Computed values

[DFT (PBEsol)] CaZn3O4 (space group Cm): D_calc = 4.776 g/cc, mean nearest-neighbor separation = 1.995 angstrom, lattice constant a = 12.13 angstrom, unit-cell edge length b = 3.373 angstrom, unit cell dimension c = 5.772 angstrom, lattice angle β of the conventional cell = 117.8 deg
[DFT (PBE)] Ba3ZrTi2O9 (space group No. 25), under biaxial strain of +3.6% in the (001) plane, other dimensions fixed: me* = 0.84 m₀
[DFT (PBE)] β-PbO2 (space group P42/mnm), +1.6% uniaxial strain along [110]: volume per atom = 15.0 Å3/atom; vs observed: unstrained PbO2 (P42/mnm): volume 13.87 Å³/atom (diffraction)
[DFT (LDA)] MgO (space group Fm-3m), -2.4% uniaxial strain along [111], other dimensions held: mean nearest-neighbor separation = 2.064 angstrom, minimum first-shell coordination distance d_min of Mg = 2.064 angstrom, largest Mg–ligand distance in the first coordination shell = 2.064 angstrom
[DFT (PBE)] SnZrS3 (space group R3m) (remark: doubtful: it includes the strain energy of another functional's geometry): E_form = -0.98 eV per atom
[DFT (PBE)] Ca2TiRuO6 (space group No. 25): calculated band gap = 0.00 eV
[HSE06@PBE] CaSrNF (space group No. 160), under biaxial strain of +1% in the (0001) plane, other dimensions fixed: calculated band gap = 2.87 eV
[DFT (LDA)] Mn3GaN (space group Pm-3m), spins ferromagnetic: volume per atom = 10.1 Å3/atom; vs observed: Mn3GaN (Pm-3m): volume 11.85 Å³/atom (diffraction)
[DFT (r2SCAN)] ordered PbHf0.5Ti0.5O3 (space group No. 225), -1.2% strain applied along the [110] axis: D_calc = 9.409 g/cc, mean nearest-neighbor separation = 2.137 angstrom, minimum first-shell coordination distance d_min of Pb = 2.793 angstrom, largest Pb–ligand distance in the first coordination shell = 2.900 angstrom, average transverse strain = 0.410 %
[DFT (PBE)] HfTi6C7 (space group No. 166), -4.5% equibiaxial strain in (0001): lattice constant a = 2.964 angstrom, unit cell dimension c = 54.44 angstrom, D_calc = 6.615 g/cc, mean nearest-neighbor separation = 2.139 angstrom, minimum first-shell coordination distance d_min of Ti = 2.129 angstrom, largest Ti–ligand distance in the first coordination shell = 2.135 angstrom
[HSE06@PBE] ordered W0.5Mo0.5Se1.25Te0.75 (space group No. 156), [11-20], [1-100] shear strain component = +3.6%: calculated band gap = 0.72 eV
[DFT (PBEsol)] InGa2As2Sb (space group No. 156), +4.5% equibiaxial strain in (0001) (remark: doubtful): near-Fermi-level density of states (DOS, window half-width ≈ 0.2 eV) = 0.048 states/eV per atom